DFT results

beta-cristobalite silica (space group I4̄2d), (110) in-plane biaxial strain of -3% by r²SCAN => cell volume per atom 14 A^3/atom; vs observed: unstrained SiO2 (P3221): volume = 12.56 Å³/atom (diffraction)
calcium cyanamide (CaCN₂) (space group R3̄m), (0001) in-plane biaxial strain of +1.5% by GGA-PBEsol => out-of-plane strain normal to (0001) -0.798 %
AlB2-type YB2 (space group P6/mmm), -3.6% biaxial strain in the (0001) plane, other dimensions held by GGA-PBE => calculated band gap 0.0 eV; vs observed: unstrained YB2 (P6/mmm): band gap = 0 eV (metallic, no gap)
lithium iodide (LiI) (space group Fm3̄m) by LDA => Poisson's ratio (Hill) 0.229, longitudinal sound velocity v_l (polycrystalline) 3.276 km/s, polycrystalline shear wave velocity 1.942 km/s, Debye temperature from elastic wave velocities 220.7 K; vs observed: Poisson's ratio = 0.262 (NaCl structure, polycrystal, 298 K, Voigt-Reuss-Hill average of single-crystal constants, from single-crystal elastic constants), longitudinal speed of sound = 2.85 km/s (298 K), transverse speed of sound = 1.608 km/s (isotropic speed), Debye temperature = 200.5 K (calorimetric, low-temperature heat capacity)
NbSiAs (space group P4/nmm), (001) in-plane biaxial strain of -3.6% by r²SCAN (remark: doubtful: the k-mesh, or the interpolation on it, may be too coarse) => basal-plane resistivity due to electron-phonon scattering at 300 K 26.32 μΩ·cm, phonon contribution to the c-axis resistivity at 300 K 56.10 μΩ·cm, electron-phonon interaction constant lambda 0.167, electronic mean free path ℓ at 300 K 19.48 nm; vs observed: unstrained NbSiAs (P4/nmm): resistivity = 410 μΩ cm (300 K)
GaAl₃N₄ (space group P4̄m2), ε = +3% along [001], all other strain components zero by GGA-PBEsol => strain energy 8.183 meV per atom, tension-positive uniaxial stress 8.256 GPa
CuAl2-type AgIn₂, P = 2 GPa by GGA-PBEsol => cell volume per atom 21 A^3/atom; vs observed: AgIn2 (I4/mcm) at ambient pressure: volume = 22.17 Å³/atom (diffraction)
cubic perovskite CsCaF3 (space group Pm-3m) by GGA-PBEsol => density ρ 4.197 g/cm^3, mean nearest-neighbour distance 2.435 Å, lattice parameter a 4.498 Å, average distance from the Ca site to its 6 nearest neighbors 2.249 Å; vs observed: a = 4.522 Å (perovskite, cubic or pseudocubic perovskite cell)
Ba2ZnN2 (space group I4/mmm) by PET-OMat-S (machine-learned potential) => cell volume per atom 23 A^3/atom; vs observed: volume = 22.51 Å³/atom (diffraction)
Heusler TiNi₂Sn, P = 6 GPa by GGA-PBEsol (remark: without LO-TO splitting) => ω_max(Γ) 231 cm⁻¹
TiNb₂CN₂ (space group P6̄m2) by SevenNet-l3i5 (machine-learned potential) => elastic tensor component C44 76.74 GPa, Poisson's ratio (Hill) 0.305, longitudinal sound velocity v_l (polycrystalline) 7.497 km/s, polycrystalline shear wave velocity 3.970 km/s, Debye temperature from elastic wave velocities 591.2 K
fluorite-type platinum dialuminide (space group Fm3̄m), (110) in-plane biaxial strain of +0.8% by GGA-PBEsol => density ρ 8.011 g/cm^3, mean nearest-neighbour distance 2.554 Å, shortest Pt–neighbor distance in the first coordination shell 2.554 Å, largest Pt–ligand distance in the first coordination shell 2.565 Å, out-of-plane strain normal to (110) -0.892 %; vs observed: unstrained PtAl2 (Fm-3m): density = 7.963 g/cm³ (X-ray)
Be (space group P63/mmc), at 10 GPa by r²SCAN (remark: without LO-TO splitting) => ω_max(Γ) 774 cm⁻¹
B₂NP (space group P3m1), (0001) in-plane biaxial strain of -0.75% by GGA-PBEsol => lattice parameter a 2.855 Å, cell parameter along the c axis 4.859 Å, density ρ 3.225 g/cm^3, mean nearest-neighbour distance 1.684 Å, shortest P–neighbor distance in the first coordination shell 1.836 Å, largest P–ligand distance in the first coordination shell 1.975 Å
T2-MgAl₂C₂ by GGA-PBEsol => calculated minimum direct band gap 2.887 eV
rock-salt lead selenide (space group Fm3̄m) by PET-OMAD-S (machine-learned potential) => B_0 48 GPa; vs observed: bulk modulus = 50 GPa